Computed values

With evGW0@r2SCAN, we obtain for ScGa2AlN4 in Amm2 (+0.75% uniaxial strain along [100]) a computed band gap E_g of 3.82 eV.
Calculations on ZrRuRhGa in F-43m (+1.12% shear strain between [110] and [001]) with HSE yield a computed band gap E_g of 0.00 eV.
With HSE, we obtain for half-Heusler HfRhAs a computed band gap E_g of 1.04 eV.
Calculations on antiperovskite Co3CuN with HSE12 yield a computed band gap E_g of 0.00 eV.
With DD-r2SCANH, we obtain for zirconium disulphide in No. 186 (uniaxial strain ∥ [0001]: +3.6%) (remark: doubtful: the step to a band edge, which was taken from another method's bands, may not hold here) a computed band gap E_g of 2.07 eV. Experimentally, unstrained ZrS2 (phase not stated) has a band gap of 1.68 eV (indirect).
With r²SCAN, we obtain for In5P2As2Sb in Cm a computed band gap E_g of 0.15 eV.
Calculations on MgZn5Te6 in No. 156 (under biaxial strain of +0.8% in the (10-10) plane) with r²SCAN yield a computed band gap E_g of 1.73 eV.
With HSE, we obtain for Sr3TaN3 in No. 63 a computed band gap E_g of 1.69 eV.
Calculations on magnesium metagermanate in No. 11 (under biaxial strain of +2.4% in the (001) plane) with HSE06+D3 yield a computed band gap E_g of 5.01 eV. In the lab, unstrained MgGeO3 (Pbca) shows an optical gap of 5.68 eV (polycrystal, 295 K, diffuse reflectance).
Calculations on VZn5 in No. 10 (using the ZrZn5 cell parameters) with HSE yield a computed band gap E_g of 0.00 eV.
Calculations on Hf3TiAl2C2 in No. 156 with GGA-PBEsol yield a computed band gap E_g of 0.00 eV.
With HSE, we obtain for CuInNO in No. 26 (remark: doubtful: a missing or small moment may come from starting with too little spin, or none) a computed band gap E_g of 0.00 eV.